DFT results

Nd<sub>3</sub>Te<sub>4</sub> [I-43d, No. 220] by DFT (PBEsol) (remark: 4f levels left out) -> computed band gap 0.00 eV
wurtzite zinc sulphide by r2SCAN meta-GGA -> computed band gap 2.78 eV; vs lab value: band gap = 3.91 eV (2H, 2 K, gap at Gamma)
zircon-type yttrium arsenate [I4<sub>1</sub>/amd, No. 141], at the r2SCAN geometry by an optimally tuned hybrid with spin-orbit coupling -> computed band gap 7.41 eV
SnSr<sub>2</sub>Se<sub>5</sub> [P2<sub>1</sub>2<sub>1</sub>2, No. 18] by r2SCAN+rVV10, corrected for spin-orbit coupling -> computed band gap 1.26 eV
Bi<sub>2</sub>Cs<sub>3</sub>I<sub>6</sub>Cl<sub>3</sub> [P-3m1, No. 164] by optB86b-vdW -> computed band gap 1.91 eV; vs lab value: optical gap = 2.07 eV
CeMoO4Cl [Pc], on the r2SCAN+U structure by PBEsol-1/2 -> computed band gap 0.14 eV
Hg<sub>3</sub>AsS<sub>4</sub>Cl [P6<sub>3</sub>mc, No. 186], at the r2SCAN geometry by G0W0 from r2SCAN -> computed band gap 2.60 eV; vs lab value: optical gap = 2.41 eV (taken as an indirect gap, at room temperature, from a Tauc plot of absorption, on a single crystal)
Ga<sub>3</sub>Nd<sub>3</sub>Ge<sub>2</sub>O<sub>10</sub>S<sub>3</sub> [P-62c, No. 190] by HSE06+D3 (remark: 4f levels left out) -> computed band gap 4.70 eV
YbKSiS<sub>4</sub> [P2<sub>1</sub>, No. 4], at the r2SCAN geometry by B3LYP -> computed band gap 1.83 eV; vs lab value: YbKSiS4 (monoclinic): band gap = 2.34 eV (single crystal)
zinc-blende InAs [F-43m], on the r2SCAN+rVV10 structure by HSE06 hybrid DFT -> computed band gap 0.43 eV; vs lab value: band gap = 0.36 eV
LBO (lithium triborate), at the r2SCAN geometry by an optimally tuned hybrid -> computed band gap 10.44 eV; vs lab value: band gap = 7.78 eV (298 K, direct)
orthorhombic LaScO3 [Pnma], on the r2SCAN structure by LC-ωPBE -> computed band gap 11.38 eV; vs lab value: band gap = 6.0 eV (onset of optical conductivity)